Computed values

Task: estimate the PBEsol result for intermetallic CoPd(10-10) surface (P6_3/mmc) (d_slab = 6.9 Å).
Answer: surface formation energy 1.8 J/m²

Q: What does r2SCAN give for ordered PbS0.6Se0.4(11-20) surface (R-3m) (d_slab = 6.3 Å) (remark: doubtful: it includes the strain energy of another functional's geometry)?
A: The surface formation energy is 0.6 J/m².

Q: What does r2SCAN+D3(BJ) give for rhombohedral BiI3 (R-3)?
A: The a-axis lattice constant is 7.583 Å, the cell length c is 20.99 Å, the crystal density is 5.620 g/cc, the mean NN distance is 3.084 Å and the average interlayer spacing is 6.997 Å.
When BiI3 (R-3) is measured, a = 7.526, c = 20.731 Å (rhombohedral layered, 300 K, hexagonal setting, synchrotron powder XRD) and the density is 5.64 g/cm³ (293 K).

Q: What does PBEsol+U give for barium strontium hafnium oxide (BaSrHf2O6) (Fm-3m)?
A: The calculated band gap is 3.5 eV.

Task: estimate the PBE result for perovskite calcium tin oxide.
Answer: calculated band gap 2.9 eV
As measured, CaSnO3 (Pnma) has a band gap of 4.6 eV (powder, diffuse reflectance).

Q: What does LDA give for a neutral V vacancy in a sheet of VOCl (24-atom cell) (remark: doubtful)?
A: The workfunction is 5.7 eV.

Task: estimate the r2SCAN+D3(BJ) result for Ga3PAsSb(010) surface (Cm) (d_slab = 4.1 Å).
Answer: E_vac − E_VBM 5.4 eV

Task: estimate the HSE06 result for the neutral Hf vacancy in niobium hafnium oxide (Nb2HfO6) (P4_2/mnm) (36-site supercell) (remark: doubtful).
Answer: total magnetization of the cell 0.250 μB and largest local spin magnetic moment μ_spin 0.060 μB